DFT results

HSE06@PBE predicts that Ga2AlSb3 (#44) (ε_[100] = -1%, uniaxial) (remark: doubtful: the k-mesh, or the interpolation on it, may be too coarse) has a calculated bandgap energy of 1.2 eV.

DFT-PBE predicts that HfSe2 (#14) (+2% biaxial strain parallel to (100)) has a calculated bandgap energy of 0.5 eV. In experiments on unstrained HfSe2 (CdI2 type, P-3m1), the band gap is 1.13 eV (indirect, optical absorption).

DFT (LDA) predicts that InAlPSb (#25) has a calculated bandgap energy of 0.3 eV.

DFT-PBE gives LiSrGaP2 (#119) (lattice parameters set to LiBaGaP2 values) a calculated bandgap energy of 0.9 eV.

HSEsol gives Nb4MnS8 (#194) (remark: not the ground state) a calculated bandgap energy of 0.0 eV.

DFT-PBEsol gives ordered In0.5Al0.5As (#156) a calculated bandgap energy of 0.5 eV.

HSEsol predicts that Li2TiSiO5 (#129) has a calculated bandgap energy of 5.2 eV.

revTPSS predicts that Pb2HfTiO6 (#99) (at 10 GPa) has a calculated bandgap energy of 1.7 eV.

PBE0@PBE predicts that In3GaSe3S (#156) ((0001) biaxial strain, ε∥ = +1%, ε⊥ = 0) has a calculated bandgap energy of 1.5 eV.

DFT (LDA) predicts that CrGe2S3 (#71) (ε_[001] = +1.2%, uniaxial) has a calculated bandgap energy of 0.0 eV.

PBEsol0 gives pyrite-type MgTe2 a calculated bandgap energy of 2.5 eV.

HSE06@PBE gives wurtzite GaP (P63mc) (+0.5% uniaxial strain along [11-20]) a calculated bandgap energy of 2.1 eV. In the lab, GaP (P63mc) shows a band gap of 2.19 eV (nanostructure, film, 10 K, photoluminescence excitation).

HSE06@PBE predicts that AlGa5P6 (#8) ((100) biaxial strain, ε∥ = +2%, ε⊥ = 0) has a calculated bandgap energy of 2.0 eV.

DFT-HSE06 gives SrPbZrTiO6 (#25) (ε_[001] = +1.5%, uniaxial) a calculated bandgap energy of 3.7 eV.

rev-vdW-DF2 predicts that ScInAl4N6 (Cm) has a calculated bandgap energy of 2.8 eV.

DFT-r2SCAN gives AlPO4 (#82) (-2% biaxial strain parallel to (001)) a calculated bandgap energy of 6.6 eV. When unstrained AlPO4 (phase not stated) is measured, the optical gap is 8.1 eV.

GW (G0W0 from PBE) predicts that B4 MgS ((0001) biaxial strain, ε∥ = +1.6%, ε⊥ = 0) has a calculated bandgap energy of 4.9 eV.

DFT (LDA) predicts that ordered MgSe0.4Te0.6 (#119) has a calculated bandgap energy of 2.1 eV.

HSE06@PBE gives MgZnSn2O6 (#146) (+1.2% biaxial strain parallel to (0001)) a calculated bandgap energy of 3.6 eV.

rev-vdW-DF2 gives GeSe2 (#194) a calculated bandgap energy of 0.0 eV. When GeSe2 (amorphous) is measured, the optical gap is 2.2 eV (optical absorption).

PBEsol+D3 predicts that ordered InSe0.75S0.25 (#187) has a calculated bandgap energy of 0.4 eV.

HSE06@PBE gives ordered W0.5Mo0.5O3 (#38) ((001) biaxial strain, ε∥ = +2%, ε⊥ = 0) a calculated bandgap energy of 2.9 eV.

DFT-HSE06 gives a nanosheet of PtS2 a calculated bandgap energy of 2.6 eV.

GW (G0W0 from PBE) predicts that ordered GaSe0.25S0.75 (#156) (-0.8% biaxial strain parallel to (0001)) has a calculated bandgap energy of 2.3 eV.